Calculated properties

La5Re3NiO16 (P-1, triclinic) by PBE+U -> average volume per atom 13.1 A^3/atom [experimental value: volume 12.87 Å³/atom (diffraction)]
ordered Mg0.5Cd0.5Te (P-4m2, tetragonal) by PBE+D3(BJ) -> average volume per atom 33.8 A^3/atom